DFT results

Measurements on C16H10HgN4S4 (C2) find a volume of 12.51 Å³/atom (105 K, diffraction). With r2SCAN+D3(BJ), we obtain for C16H10HgN4S4 in C2 a volume of 12.3 Å³/atom.

Calculations on TaCu6Al5 in Cmmm with SG4 yield a calculated band gap of 0.00 eV.

Calculations on WAu3 in P63/mmc with WC (remark: doubtful: it includes the strain energy of another functional's geometry) yield an energy of formation of 0.52 eV/atom.

With r2SCAN+rVV10, we obtain for HfZrSnSe6 in P312 a volume of 26.1 Å³/atom.

With HSE06 hybrid DFT, we obtain for Rh3Te4 in C2/m (remark: doubtful: it includes the strain energy of another functional's geometry) an energy of formation of -0.61 eV/atom.

With DFT (PBEsol), we obtain for CsRbReO4 in I-4 (remark: doubtful) a hole mass (harmonic mean over directions) of 6.213 m_e.

Calculations on In3SiN in Cmcm with DFT (PBEsol) yield a density of 6.846 g/cm³, a mean distance to the nearest neighbour of 2.465 Å, a lattice constant a of 3.432 Å, a lattice constant b of 11.99 Å, a lattice constant c of 9.113 Å and a mean distance from the In site to its 2 nearest neighbours of 2.389 Å.

Calculations on MgLaPd4In2 in R-3m with HSE06 hybrid DFT yield a density of states within about 0.2 eV of the Fermi level of 0.363 states/eV per atom.